formula & symmetry & case & theory & remark & result & lab value \\
\hline
orthorhombic Cu4CoPd & No. 47 & - & EAM (force field) & - & Hill shear modulus 41.76 GPa; modulus of elasticity (Hill average) 113.2 GPa; polycrystalline Poisson's ratio ν (Hill average) 0.356; polycrystalline P-wave velocity 4.452 km s⁻¹; polycrystalline transverse sound velocity 2.106 km s⁻¹; Debye temperature ΘD from the average sound velocity 305.4 K & - \\
cubic Ir2Ta & No. 227 & - & BLYP & doubtful: it includes the strain energy of another functional's geometry & formation energy per atom -0.17 eV atom⁻¹ & - \\
trigonal TaHf4S9Te & No. 156 & - & rev-vdW-DF2 & - & formation energy per atom -1.50 eV atom⁻¹ & - \\
SrPbZn2Cl8 & I-4 & - & GLLB-SC & - & harmonic mean of the directional hole effective masses 1.417 m₀ & - \\
tetragonal Mn3BeTe4 & No. 115 & +1.5% uniaxial strain along [110] & DFT-HSE06 & doubtful: the k-points may have missed a band edge, or a crossing of bands & computed bandgap energy 2.63 eV & - \\
Y3Co2Zn4 & P-6 & - & r²SCAN+rVV10 & - & density of states within about 0.2 eV of the Fermi energy 0.754 states/eV per atom & - \\
monoclinic Be2Si2SbAs3 & No. 5 & - & DFT-HSE06 & - & computed bandgap energy 1.40 eV & - \\
hexagonal Al2AuAgO4 & No. 187 & - & vdW-DF-C09 & - & V/N 11.2 Å^3/atom & - \\
tetragonal ZnCu2Cl4 & No. 121 & - & DFT-r2SCAN & - & harmonic mean of the directional hole effective masses 1.982 m₀ & - \\
La2TaPt4Si3 & P-4m2 & - & DFT-r2SCAN & - & density of states within about 0.2 eV of the Fermi energy 0.570 states/eV per atom; Hill shear modulus 54.05 GPa; modulus of elasticity (Hill average) 145.4 GPa; single-crystal elastic constant C11 241.3 GPa; single-crystal elastic constant C12 87.54 GPa; single-crystal elastic constant C13 135.9 GPa & - \\
4H hexagonal metallic silver & - & - & DFT-PBEsol & - & V/N 16.6 Å^3/atom & volume = 18.04 Å³/atom (diffraction) \\
tetragonal RhMn5 & No. 123 & - & DFT-r2SCAN & - & density of states within about 0.2 eV of the Fermi energy 0.710 states/eV per atom; spin polarisation of the electronic states near the Fermi level -48.09 %; Hill shear modulus 46.97 GPa; modulus of elasticity (Hill average) 121.0 GPa; single-crystal elastic constant C11 135.3 GPa; single-crystal elastic constant C12 78.69 GPa & - \\
monoclinic RbKCs2S6 & No. 8 & - & DFT-r2SCAN & - & V/N 31.9 Å^3/atom & - \\
SnPb4Se5 & R-3m & - & OFR2 & doubtful: it includes the strain energy of another functional's geometry & formation energy per atom -0.59 eV atom⁻¹ & - \\
Nb2Mn & I4/mmm & - & DFT-HSE06 & doubtful: it includes the strain energy of another functional's geometry & formation energy per atom 0.41 eV atom⁻¹ & - \\
tetragonal Pb2La4O & No. 139 & - & DFT-r2SCAN & - & V/N 30.4 Å^3/atom & - \\